filled skutterudite EuOs₄Sb₁₂ by r2SCAN+rVV10, corrected for spin-orbit coupling -> formation energy -0.21 eV/atom
alpha-beryllium hydride by optB88-vdW -> elastic constant C33 90.7 GPa, elastic constant C44 32.8 GPa, elastic constant C66 22.9 GPa
C14 HfMn2 in P63/mmc by rev-vdW-DF2 -> formation energy -0.30 eV/atom; vs expt.: formation enthalpy = -61 kJ/mol (give or take 0.021, by direct synthesis calorimetry)
alpha-quartz-type GaAsO4 in P3121 by r²SCAN -> formation energy -1.65 eV/atom; vs expt.: formation enthalpy = -240.6 kcal/mol (298 K)
K$_{4}$GeP$_{4}$S$_{12}$ in C2/c by vdW-DF3-opt2 -> lattice constant a 11.861 Å, lattice constant b 7.712 Å, lattice constant c 23.171 Å, cell angle β 99.41 degrees
orthorhombic potassium cyanide in Pmmn by rev-vdW-DF2 (remark: in the model cell's axes, which needn't be the real crystal's) -> elastic constant C11 28.3 GPa, elastic constant C12 2.9 GPa, elastic constant C13 21.2 GPa, elastic constant C33 41.9 GPa, elastic constant C44 2.4 GPa, elastic constant C66 4.2 GPa
orthorhombic caesium sulfate by r2SCAN0 -> formation energy -2.07 eV/atom; vs expt.: formation enthalpy = -1443 kJ/mol (298 K)
rutile titanium dioxide in P4$_{2}$/mnm by r2SCAN0 (remark: of the electrons alone, at long wavelengths) -> refractive index 2.37, birefringence 0.193; vs expt.: refractive index = 2.62 (rutile, smaller of the two principal indices), size of the birefringence = 0.287 (rutile, at 589 nm)
mercury(II) chloride (HgCl$_{2}$) in Pnma by HSE (remark: it relaxed far from the starting structure) -> formation energy -0.74 eV/atom; vs expt.: formation enthalpy = -224.3 kJ/mol (orthorhombic)
Cu$_{2}$PbO$_{2}$ in C2/c by HSE06, corrected for spin-orbit coupling -> computed band gap 1.72 eV; vs expt.: band gap = 1.7 eV (powder, optical measurement)
trigonal Se in P3221 by B3LYP (remark: it relaxed far from the starting structure) -> lattice constant a 5.389 Å, lattice constant c 4.958 Å; vs expt.: a = 4.366, c = 4.954 Å (gray hexagonal)
Rh$_{2}$GdSi$_{2}$ in I4/mmm by HSEsol -> Debye temperature 474 K
tetragonal spinel LiZnNbO4 in P4322 by revPBE+D3 -> formation energy -2.17 eV/atom
uranium diarsenide (UAs$_{2}$) in P4/nmm by revPBE+D3 -> lattice constant a 3.896 Å, lattice constant c 7.868 Å; vs expt.: a = 3.954, c = 8.116 Å (Cu2Sb type (C38), X-ray powder diffraction)
PbFe12O19 in P63/mmc by LAK -> net magnetic moment 0.62 μB/atom; vs expt.: saturation moment per atom = 0.613 μB (M-type hexagonal ferrite, per formula unit, at 0 K)
EuO in Fm-3m by optB88-vdW -> bulk modulus 105 GPa; vs expt.: bulk modulus = 97 GPa (halite, static compression)
In$_{3}$Ce in Pm$\bar{3}$m by LAK (remark: in its own antiferromagnetic order) -> net magnetic moment 0.00 μB/atom
vacancy-ordered layered perovskite cesium bismuth bromide by LDA -> formation energy -1.24 eV/atom
YCsTe$_{3}$O$_{8}$ in R$\bar{3}$ by GGA-PBEsol -> lattice constant a 7.302 Å, lattice constant c 28.868 Å; vs expt.: a = 7.377, c = 28.933 Å (298 K, diffraction)
SmNaP$_{2}$S$_{6}$ in P2$_{1}$/c by MS2 (remark: 4f levels left out) -> computed least direct gap 3.31 eV
molybdenum oxydichloride (MoOCl$_{2}$) in C2/m by GGA-PBEsol -> formation energy -1.42 eV/atom; vs expt.: formation enthalpy = -126 kcal/mol (298 K)
CTGS (Ca$_{3}$Ga$_{3}$TaSi$_{2}$O$_{14}$) in P321 by r2SCAN+D3 -> isotropic shear modulus 43.0 GPa, isotropic Young's modulus 115 GPa, isotropic Poisson's ratio 0.335, elastic constant C11 164 GPa, elastic constant C12 80.7 GPa, elastic constant C13 83.1 GPa; vs expt.: C11 = 156.3 GPa (impedance and pulse-echo), C12 = 75.2 GPa (impedance and pulse-echo), C13 = 85.5 GPa (impedance and pulse-echo)
bismuth telluroiodide (BiTeI) in P3m1 by BLYP (remark: it relaxed far from the starting structure; the highest of several in any direction) -> LO phonon at Γ 136 cm⁻¹
Bi$_{4}$O$_{9}$B$_{2}$ in P2$_{1}$/c by r2SCAN0 -> volume 13.5 Å³/atom; vs expt.: volume = 13.55 Å³/atom (diffraction)